Within r2SCAN, ScSbO4 in I-4 is found to have a mean atomic volume of 26.6 Å3/atom.
Al3NO3 in R-3m (-1% uniaxial strain along [0001]) was studied in PBE, where its mean atomic volume equals 9.3 Å3/atom.
Within PBEsol, beryllium dibromide (BeBr2) in P3_121 is found to have a mean atomic volume of 24.9 Å3/atom. In the lab, BeBr2 (Ibam) shows a volume of 26.77 Å³/atom (diffraction).
Sr4PrMn5O15 in C2/m was studied in PBE+U, where its mean atomic volume equals 11.7 Å3/atom.
Within EAM (force field), hcp gold (-1.6% biaxial strain in the (11-20) plane) is found to have a mean atomic volume of 16.7 Å3/atom. As measured, unstrained Au (P63/mmc) has a volume of 17.77 Å³/atom (diffraction).
CuPt-ordered In0.5Ga0.5As (at 1 GPa) was studied in LDA, where its mean atomic volume equals 24.5 Å3/atom.
PdPtFe2 in P4/mmm (-3% biaxial strain in the (100) plane) was studied in PBEsol, where its mean atomic volume equals 12.9 Å3/atom.
Within PBEsol, Ni2Pd3PtSi3 in Amm2 (+2% uniaxial strain along [001]) is found to have a mean atomic volume of 13.0 Å3/atom.
Within MACE-MPA-0 (machine-learned potential), ordered AlP0.5As0.5 in P3m1 is found to have a mean atomic volume of 22.1 Å3/atom.
Hf4Zr3C3N4 in I4mm (-2% uniaxial strain along [100]) was studied in PET-MAD-S 1.6 (machine-learned potential), where its mean atomic volume equals 12.1 Å3/atom.
HfAl2MgO6 in P4/mmm was studied in r2SCAN+rVV10, where its mean atomic volume equals 9.4 Å3/atom.
GaPtMg2 in F-43m was studied in r2SCAN, where its mean atomic volume equals 16.0 Å3/atom.
NaS in F-43m was studied in PBE, where its mean atomic volume equals 31.9 Å3/atom. In experiments on NaS (R-3m), the volume is 26.23 Å³/atom (diffraction).
Ta2BaLi2O7 in I4/mmm was studied in PBEsol, where its mean atomic volume equals 12.0 Å3/atom.
Within SevenNet-0 (machine-learned potential), AlCo in R-3m is found to have a mean atomic volume of 12.8 Å3/atom.
VTa4N5 in P-6m2 was studied in MACE-MPA-0 (machine-learned potential), where its mean atomic volume equals 10.5 Å3/atom.
Within r2SCAN, ordered Zr0.5Ti0.5N in C2/m (-4.5% uniaxial strain along [001]) is found to have a mean atomic volume of 10.6 Å3/atom.
Within PBEsol, MgZnO2 in R3m (at 8 GPa) is found to have a mean atomic volume of 11.3 Å3/atom.
Within PBE+D3(BJ), WS2 in P-3m1 is found to have a mean atomic volume of 17.2 Å3/atom. In experiments on WS2 (R3m), the volume is 17.74 Å³/atom (diffraction).
CaF2-type Ga2Pt was studied in r2SCAN, where its mean atomic volume equals 17.4 Å3/atom. Experiment gives it a volume of 17.21 Å³/atom (diffraction).
Within r2SCAN, NiCu in P-6m2 is found to have a mean atomic volume of 10.9 Å3/atom.
Within PBEsol, VAlN2H in P-6m2 (+1% biaxial strain in the (0001) plane) is found to have a mean atomic volume of 9.0 Å3/atom.
Within r2SCAN, potassium dichloroargentate(I) (KAgCl2) in P-3m1 is found to have a mean atomic volume of 25.5 Å3/atom.
WTaC2 in P4/mmm was studied in MACE-MPA-0 (machine-learned potential), where its mean atomic volume equals 10.8 Å3/atom.